First-principles data

Formula & Space group & Case & Theory & Result & experiment \\
\hline
Cd5Te4Se & P3m1 & - & evGW0 & theoretical electronic band gap 1.41 eV & Cd5Te4Se (alloy, F-43m): band gap = 1.43 eV (photoluminescence) \\
MgRh$_{3}$B$_{2}$ & P6/mmm & (21$\bar{3}$1)-oriented surface & r2SCAN meta-GGA & work function 4.56 eV & - \\
InF & Pbcm & (201)-oriented surface & r²SCAN+rVV10 & γ$_{surf}$ 0.31 J m-2 & - \\
Hf$_{3}$Co$_{2}$Si$_{3}$ & Cmcm & compare: mixture & DFT-LDA & V$_{0}$ (LDA) 14.40 Å³/atom; LDA-calculated formation enthalpy ΔH$_{f}$ at 0 K -0.930 eV/atom; LDA max. site moment 0.00 μB & - \\
PbZnO$_{3}$ & R$\bar{3}$ & face: (0 1 2) & r²SCAN+rVV10 & (012) surface energy (lowest-energy termination) 0.76 J m-2 & - \\
Fe$_{4}$AlSi$_{3}$ & P4/mmm & (101)-oriented surface, NSP calculation & r2SCAN meta-GGA & γ$_{surf}$ 2.89 J m-2 & - \\
PdZnIn & Cmcm & - & r2SCAN meta-GGA & atomic volume 17.3 Å³/atom & - \\
BaIn$_{2}$Sb$_{4}$ & P2$_{1}$/c & - & HSE06 hybrid DFT & theoretical electronic band gap 0.85 eV & BaIn2Sb4 (Pnma): band gap = 0.1 eV (approximate) \\
Ta$_{2}$Nb$_{2}$C$_{3}$ & R$\bar{3}$m & - & r2SCAN meta-GGA & atomic volume 12.4 Å³/atom & - \\
1T-ZrSe$_{2}$ & P$\bar{3}$m1 & - & r²SCAN+D4 & heat of formation -1.58 eV/atom & - \\
inverse spinel MgGa$_{2}$O$_{4}$ & Imma & point defect H$_\text{i}$ & r2SCAN meta-GGA & partial atomic volume of a single added H atom 9.5 Å³; total magnetic moment of the cell with one extra H atom relative to the pristine cell 0.00 μB & - \\
HgBi$_{2}$ & P$\bar{3}$m1 & - & r²SCAN+rVV10 & bulk modulus B 26 GPa & - \\
MgHg$_{2}$Cd$_{2}$Te$_{5}$ & I$\bar{4}$m2 & - & HSEsol & net magnetization 0.00 μB/atom & - \\
RhI3 & C2/m & (001) surface & r²SCAN+D4 & ionization energy 5.78 eV & - \\
Sc5Ga2Te2 & Cmce & - & r2SCAN meta-GGA & atomic volume 22.2 Å³/atom & - \\
Mg$_{3}$Zn$_{12}$SiTe$_{16}$ & I$\bar{4}$m2 & (114)-oriented surface & r2SCAN meta-GGA & γ$_{surf}$ 0.28 J m-2 & - \\